Calculated properties

| Formula | Symmetry | Case | Functional | Remark | Result | experimental value |
|---|---|---|---|---|---|---|
| cubic AlW₆Si | Pm-3, cubic | - | DFT (LDA) | doubtful: it includes the strain energy of another functional's geometry | formation energy from the elements -0.07 eV per atom | - |
| Ga3N2As | P3m1 | -0.5% biaxial strain in the (0001) plane | MS2 | - | N(E) within ~0.2 eV of E_F 0.106 states/eV per atom | - |
| tetragonal V₄SrCs₂O₁₂ | P4/mmm, tetragonal | ε_[001] = +1.5%, uniaxial | MACE-MPA-0+D3(BJ) (machine-learned potential) | - | cell volume per atom 19.4 Å³ per atom | unstrained V4SrCs2O12 (P4/mmm): volume 18.40 Å³/atom (diffraction) |
| trigonal ordered CdS₀.₂₅Se₀.₂₅Te₀.₅ | P3m1, trigonal | ε_[0001] = +2%, uniaxial | WC | - | calculated bandgap energy 0.00 eV | - |
| hexagonal ordered InAl₀.₅Ga₀.₅S₃ | P-6m2, hexagonal | - | DFT (PBEsol) | - | directionally averaged hole effective mass (harmonic mean) 0.811 m_e | - |
| orthorhombic ordered Hf₀.₂₅Zr₀.₇₅O₂ | Amm2, orthorhombic | - | DFT (PBEsol) | - | conduction-band effective mass 0.82 m_e | - |
| orthorhombic WNbO₄ | Cmmm, orthorhombic | +6.75% [001]/[100] shear strain | DFT (PBE) | doubtful: the average over energy may be far from the value at the Fermi level itself, and can even change the other way | N(E) within ~0.2 eV of E_F 0.477 states/eV per atom | - |
| PbBi2Te4 | - | sheet | DFT (PBEsol) | - | ionization energy 5.40 eV | - |
| orthorhombic ordered W₀.₂₅Mo₀.₇₅S₂ | Pmm2, orthorhombic | ε_biax = +1.6% in the (001) plane | PET-OMat-S+D3(BJ) (machine-learned potential) | - | cell volume per atom 18.0 Å³ per atom | - |
| matlockite-type SrFCl | - | - | PET-MAD-S 1.6 (machine-learned potential) | - | cell volume per atom 19.9 Å³ per atom | volume 19.74 Å³/atom (diffraction) |
| LiAgCO3 | Pm | - | DFT (PBE) | - | cell volume per atom 12.6 Å³ per atom | - |
| rock-salt LuS | Fm-3m, cubic | - | DFT (r2SCAN) | - | cell volume per atom 19.2 Å³ per atom | volume 18.82 Å³/atom (diffraction) |
| monoclinic WNbAsP₃ | Cm, monoclinic | ε_biax = +1.2% in the (001) plane | rev-vdW-DF2 | - | calculated bandgap energy 0.00 eV | - |
| tetragonal ZrOS | P4/nmm, tetragonal | +3% [110] uniaxial strain, lateral dimensions fixed | DFT (r2SCAN) | - | directionally averaged hole effective mass (harmonic mean) 0.503 m_e; elastic strain energy 11.19 meV per atom; longitudinal stress in uniaxial tension (+) or compression (−) 8.538 GPa | - |
| HfTi3O8 | Immm | - | DFT (PBE) | - | cell volume per atom 11.2 Å³ per atom | - |
| Nd2FeO4 | I4/mmm | - | SevenNet-0 (machine-learned potential) | - | Voigt–Reuss–Hill shear modulus 51.92 GPa; modulus of elasticity (Hill average) 138.6 GPa; elastic modulus C11 249.1 GPa; elastic modulus C12 158.1 GPa; elastic modulus C13 72.21 GPa; elastic modulus C33 193.9 GPa | - |